r2SCAN+rVV10 run on AgBO4Zn2 (I-42m) finished: theoretical lowest direct bandgap = 1.84 eV
DFT-HSE06 run on BaNaO3Tl (C2/c) finished: theoretical lowest direct bandgap = 2.41 eV, bandgap calculated with spin–orbit coupling (SOC) = 2.40 eV
HSE06+D3 run on CuInGeS4 (I-4) finished: theoretical lowest direct bandgap = 2.59 eV, bandgap calculated with spin–orbit coupling (SOC) = 2.59 eV, ρ = 4.20 g/cc, decomposition energy ΔE_d (compound minus competing phases) = 1 meV per atom [experiment: CuInGeS4 (tetragonal): density 4.0777 g/cm³ (calculated from lattice parameters, X-ray)]
DFT-HSE06 run on ordered InAs0.75P0.25 (P-43m) finished: theoretical lowest direct bandgap = 0.66 eV
DFT-HSE06 run on GaMg2O6Sb (R3) finished: theoretical lowest direct bandgap = 4.61 eV, bandgap calculated with spin–orbit coupling (SOC) = 4.46 eV
DFT-HSE06 run on half-Heusler niobium iron antimonide finished: theoretical lowest direct bandgap = 2.12 eV, bandgap calculated with spin–orbit coupling (SOC) = 1.25 eV [experiment: band gap 0.51 eV (at an unstated temperature, from high-temperature transport measurements)]
r2SCANh run on BiO8TbV2 (I-4m2) (remark: 4f levels left out) finished: theoretical lowest direct bandgap = 4.26 eV [experiment: BiO8TbV2 (alloy, I41/amd): band gap 2.62 eV (diffuse reflectance)]
DFT-HSE06 run on MgSTeZn (P3m1) finished: theoretical lowest direct bandgap = 2.46 eV, bandgap calculated with spin–orbit coupling (SOC) = 2.16 eV
DFT-HSE06 run on O8Si2V3 (P2_1/c) finished: theoretical lowest direct bandgap = 0.65 eV
DFT-HSE06 run on GaLuO3 (P6_3/mmc) finished: theoretical lowest direct bandgap = 4.56 eV
DFT-HSE06 run on B6CrO18ScSr6 (R-3) finished: theoretical lowest direct bandgap = 5.48 eV, ρ = 4.23 g/cc, decomposition energy ΔE_d (compound minus competing phases) = -9 meV per atom
DFT-HSE06 run on Cu2HgSe2SiTe2 (C2) finished: theoretical lowest direct bandgap = 0.84 eV
DFT-HSE06 run on O6RhSc3 (R-3) finished: theoretical lowest direct bandgap = 3.89 eV, bandgap calculated with spin–orbit coupling (SOC) = 3.88 eV, ρ = 4.80 g/cc, decomposition energy ΔE_d (compound minus competing phases) = -13 meV per atom
DFT-HSE06 run on La2O5Pd2 (P4_2/m) finished: theoretical lowest direct bandgap = 2.96 eV
DFT-HSE06 run on Ca2Hf3O8 (C2/m) finished: theoretical lowest direct bandgap = 5.98 eV, bandgap calculated with spin–orbit coupling (SOC) = 5.84 eV, ρ = 6.71 g/cc, decomposition energy ΔE_d (compound minus competing phases) = 44 meV per atom
DFT-HSE06 run on lithium thioindate (LiInS2) (Pna2_1) finished: theoretical lowest direct bandgap = 3.32 eV, bandgap calculated with spin–orbit coupling (SOC) = 3.29 eV [experiment: band gap 3.57 eV (orthorhombic), band gap 3.59 eV (298 K)]
DFT-HSE06 run on Mg3N4SnSr (Cm) finished: theoretical lowest direct bandgap = 2.11 eV, bandgap calculated with spin–orbit coupling (SOC) = 2.09 eV, ρ = 4.40 g/cc, decomposition energy ΔE_d (compound minus competing phases) = 34 meV per atom
r2SCAN+U run on nickel dioxide (NiO2) (R-3m) finished: theoretical lowest direct bandgap = 1.92 eV
DFT-HSE06 run on Ag2In2GeS6 (Cc) finished: theoretical lowest direct bandgap = 2.02 eV, bandgap calculated with spin–orbit coupling (SOC) = 2.01 eV [experiment: band gap 2.3 eV (monoclinic)]
HSE06+D3 run on CdIn4Sb4Se (Cm) finished: theoretical lowest direct bandgap = 0.66 eV, bandgap calculated with spin–orbit coupling (SOC) = 0.45 eV, ρ = 5.85 g/cc, decomposition energy ΔE_d (compound minus competing phases) = 28 meV per atom
DFT-HSE06 run on chalcostibite CuSbS2 (Pnma) finished: theoretical lowest direct bandgap = 1.60 eV, bandgap calculated with spin–orbit coupling (SOC) = 1.57 eV [experiment: smallest direct gap 1.41 eV (orthorhombic chalcostibite, powder, UV-VIS-NIR diffuse reflectance), band gap 1.5 eV]
DFT-HSE06 run on La3YO6 (Ia-3) finished: theoretical lowest direct bandgap = 4.80 eV, bandgap calculated with spin–orbit coupling (SOC) = 4.54 eV, ρ = 5.74 g/cc, decomposition energy ΔE_d (compound minus competing phases) = 21 meV per atom
DFT-HSE06 run on BaSm2Te4 (Pnma) (remark: 4f levels left out) finished: theoretical lowest direct bandgap = 1.34 eV
DFT-HSE06 run on AgIn2SbTe2 (I-4m2) finished: theoretical lowest direct bandgap = 0.50 eV, bandgap calculated with spin–orbit coupling (SOC) = 0.27 eV